Q: What does PBE0 give for trigonal AlGa2N3 (P3m1, No. 156) ((0001) plane strained biaxially by +2%, remaining dimensions unchanged)?
A: The theoretical band gap is 4.3 eV.
In experiments on AlGa2N3 (alloy, P63mc), the band gap is 4.09 eV (film, photoluminescence peak).

Q: What does rev-vdW-DF2 give for PbWS2Se2 (P-3m1)?
A: The average volume per atom is 22 Å3/atom.

Q: What does DFT (PBEsol) give for tetragonal NiMnBaP2 (I-4m2, No. 119) ([001]–[100] shear strain: +4.5%)?
A: The N(E) within ~0.2 eV of EF is 0.524 states/eV per atom, the E_strain is 6.240 meV per atom and the shear stress is 2.529 GPa.

Task: estimate the DFT (PBEsol) result for monoclinic Ti3ZrSi3Ge (Pm, No. 6).
Answer: N(E) within ~0.2 eV of EF 0.371 states/eV per atom

Task: estimate the PBEsol+D3 result for Rb2SrF2I2 (I4/mmm).
Answer: theoretical band gap 3.9 eV

Q: What does DFT (PBEsol) give for orthorhombic Sn2Ga3IrScY2 (Amm2, No. 38)?
A: The average volume per atom is 20 Å3/atom.

Q: What does MGGAC give for orthorhombic SO2 (Aea2, No. 41)?
A: The theoretical minimum direct band gap is 3.854 eV.

Q: What does DFT (r2SCAN) give for MnZrF6 (R-3)?
A: The Hill-averaged shear modulus GH is 18.10 GPa, the modulus of elasticity (Hill average) is 35.60 GPa, the elastic constant C11 is 31.68 GPa, the elastic constant C12 is -15.07 GPa, the elastic constant C13 is 13.26 GPa and the elastic constant C33 is 52.28 GPa.

Task: estimate the DFT (r2SCAN) result for hexagonal CrTiP (P-62m, No. 189) ((0001) biaxial strain, ε = +0.8%).
Answer: average volume per atom 13 Å3/atom
Experimentally, unstrained CrTiP (P-62m) has a volume of 12.96 Å³/atom (diffraction).

Task: estimate the DFT (PBEsol) result for tetragonal PtCr2WN (P4/mmm, No. 123).
Answer: N(E) within ~0.4 eV of EF 0.935 states/eV per atom, Hill-averaged shear modulus GH 154.0 GPa, modulus of elasticity (Hill average) 388.7 GPa, highest spin magnetic moment among all atomic sites 0.988 Bohr magnetons, polycrystalline Poisson's ratio ν (Hill average) 0.262 and polycrystalline longitudinal sound velocity 5.872 km/s

Task: estimate the DFT (LDA) result for litharge (PbO) (uniaxial [100] strain of -1%).
Answer: average volume per atom 19 Å3/atom
As measured, unstrained PbO (P4/nmm) has a volume of 19.88 Å³/atom (300 K, diffraction).

Q: What does rVV10 give for triclinic VNbHf4Se6Te6 (P1, No. 1) (remark: doubtful)?
A: The magnetization M is 0.1 Bohr magnetons per atom.

Q: What does r2SCAN+D3(BJ) give for trigonal SnW2S6 (P3m1, No. 156)?
A: The E_form is -0.6 eV atom⁻¹.

Q: What does hybrid DFT (HSE06) give for TiAgSi2 (P4/nmm) (on the lattice of HfAgSi2)?
A: The theoretical band gap is 0.0 eV.

Q: What does DFT (LDA) give for In3AlP2As2 (Cmm2)?
A: The theoretical minimum direct band gap is 0.463 eV.

Q: What does hybrid DFT (HSE06) give for tetragonal Al8Ir (I4/mmm, No. 139) ((110) plane strained biaxially by -2.25%, remaining dimensions unchanged)?
A: The theoretical band gap is 0.0 eV.